Computed values

formula  space group  theory  bulk modulus [GPa]  expt.
Sr2SnO4  P42/ncm  r²SCAN  123  Sr2SnO4 (I4/mmm): bulk modulus = 122 GPa (powder, synchrotron XRD in a diamond anvil cell)
Ta11MgSi24  C2  r²SCAN  184  -
ZrTiZn2  P4/mmm  r²SCAN  119  -
CuAu-ordered InGaSb2  P-4m2  r2SCAN+rVV10  50  -
InTm2Te  Cmcm  r2SCAN+rVV10  70  -
CoAs2O6  P-31m  r2SCAN+U  169  -
BiMgK  P4/nmm  r2SCAN+rVV10  24  -
CaMnGe2O6  C2/c  r2SCAN+U  101  -
Dy2HfO5  C2/c  r²SCAN  134  -
Er2Cr2C3  C2/m  r²SCAN  162  -
Ga16Ni7Ti6  Fm-3m  r²SCAN  137  -
orthorhombic strontium metaplumbate  -  PBEsol  119  -
Cr7Se8  C2/m  r²SCAN  78  -
InSbSe  Pnma  r2SCAN+rVV10  23  -
ZnLa2Sb4  P-4m2  r2SCAN+rVV10  62  -
Ba2Rh2In  C2/c  r2SCAN+rVV10  57  -
calcium metavanadate (CaV2O6)  C2/m  r2SCAN+U  34  bulk modulus = 49.1 GPa (powder, high-pressure synchrotron X-ray diffraction)
MgSc3C4  Immm  r²SCAN  98  -
naldrettite (Pd2Sb)  -  PBEsol  152  -
GaHg2CuSe4  I-42m  PBEsol  60  -
OsMoTa2  Fm-3m  r²SCAN  280  -
Zn4TeSe3  I-42m  r²SCAN  61  -
NbCsN2  Fd-3m  r²SCAN  104  -
Ga2PdTm  Cmcm  r²SCAN  113  -
B1 rubidium fluoride  -  r²SCAN  30  bulk modulus = 26.2 GPa (rocksalt, 293 K)
K2Pb2O3  I213  r2SCAN+rVV10  28  -
Ti15ZrN16  Im-3m  r²SCAN  291  -
SnGa2Au2  P6_3/mmc  r²SCAN  88  -
Bi2Sc3Te  P6_3/mmc  r²SCAN  65  -
τ-Co21V2B6  -  r²SCAN  233  -
In2Ti4C  I4_1/amd  r²SCAN  129  -
ZnCd2Hg2Te5  C2  r²SCAN  42  -